At the r2SCAN+rVV10 level, CdCa4Te5 (space group I4/mmm) shows an E_form of -1.6 eV/atom.

According to r²SCAN, BaSrCdCl6 (space group Imm2) (remark: doubtful) has a harmonic mean of the directional hole effective masses of 1.563 m_0.

According to SG4, chalcopyrite SnCdAs2 (uniaxial [110] strain of +3%) (remark: without LO-TO splitting) has a top zone-centre optical mode of 222 cm^-1.

At the GGA-PBEsol level, Cu2LuBaGe2 (space group P-3m1) shows a compression modulus of 71 GPa.

At the GGA-PBEsol level, Al2Li2Te3Se (space group C2) shows a compression modulus of 32 GPa.

At the GGA-PBEsol level, NbRbO3 (space group P4mm) shows a highest zone-center phonon frequency of the computed cell of 886.7 cm^-1.

According to GGA-PBEsol, VAgCu2Te4 (space group P-42m) has a me* of 1.75 m_0.

According to PET-OMAD-S (machine-learned potential), AlZnAsSe (space group R3m) (under biaxial strain of -1.5% in the (0001) plane, other dimensions fixed) has an energy difference ΔE with respect to the unstrained lattice of 5.221 meV/atom and a direction-averaged in-plane stress σip (positive for tension) of -2.547 GPa.

According to PET-OMat-S (machine-learned potential), CoTiGe (space group P63/mmc) (in the MnCoGe lattice) (remark: without LO-TO splitting) has a top zone-centre optical mode of 394 cm^-1.

At the LDA level, PbSe (space group P63/mmc) shows a volume per atom of 28 Å3/atom. In experiments on PbSe (Fm-3m), the volume is 28.71 Å³/atom (diffraction).

According to GGA-PBEsol, Ba2AlNbO6 (space group Fm-3m) (remark: doubtful) has a harmonic mean of the directional hole effective masses of 1.197 m_0.

According to HSE, Mn2NbTa3 (space group Fmm2) (remark: doubtful: it relaxed to a cell whose proportions differ from the given one's by over 8%) has a volume per atom of 16 Å3/atom.

According to HSEsol+SOC, Pb7Ge4Si (space group P3m1) has an average DOS within approximately ±0.4 eV of the Fermi level of 0.284 states/eV per atom.

At the PBEsol+D3(BJ) level, HgMg3S4 (space group Cmmm) (remark: without LO-TO splitting) shows a top zone-centre optical mode of 346 cm^-1.

At the PET-OMat-S (machine-learned potential) level, Bi2BeCs4 (space group R-3m) shows a volume per atom of 54 Å3/atom.

At the GW (G₀W₀@HSE06) level, HfSnS3Se (space group Pm) shows a calculated energy gap of 1.1 eV.

According to MACE-MPA-0 (machine-learned potential), Zr4AsN2S (space group P-6m2) (remark: without LO-TO splitting) has a top zone-centre optical mode of 430 cm^-1.

At the GGA-PBEsol level, WRb2O2F4 (space group C2/m) shows an E_form of -2.6 eV/atom.

At the HSE level, MoTaSi (space group P-62m) shows an E_form of -0.6 eV/atom.

According to SCAN, Zr6Si2Al (space group P-62m) has a volume per atom of 20 Å3/atom.

According to PET-OMat-S (machine-learned potential), chalcopyrite AlCuS2 has a lattice thermal conductivity (κxx + κyy + κzz)/3 at 300 K of 4.735 W m⁻¹ K⁻¹, a κph(300 K) perpendicular to the c axis of 4.641 W m⁻¹ K⁻¹, a lattice thermal conductivity κL along c at 300 K of 4.924 W m⁻¹ K⁻¹ and a κl,avg (300 K, no isotope scattering) of 4.751 W m⁻¹ K⁻¹.

At the r²SCAN level, α-Zn2V2O7 (space group C2/c) (+1% biaxial strain in the (001) plane) shows a volume per atom of 13 Å3/atom. In the lab, unstrained Zn2V2O7 (C2/m) shows a volume of 12.71 Å³/atom (diffraction).

At the HSE03 level, RuCuAg2 (space group P4mm) shows an average DOS within approximately ±0.2 eV of the Fermi level of 0.652 states/eV per atom and a mean carrier speed at the Fermi energy of 4.543 10⁵ m/s.

According to AM05, LaZnGa2 (space group R-3m) has a volume per atom of 21 Å3/atom.